DFT results

Within LDA+U, MnC2N2S2 [C2/m] (spins 120° spiral) is found to have a magnetic moment of 0.00 Bohr magnetons per atom.
tetrataenite (NiFe) (+2.25% shear strain between [001] and [100]) was studied in SCAN+rVV10, where its magnetic moment equals 1.74 Bohr magnetons per atom. In experiments on unstrained NiFe (alloy, Fm-3m), the saturation moment per atom is 1.64 μB (magnetic induction).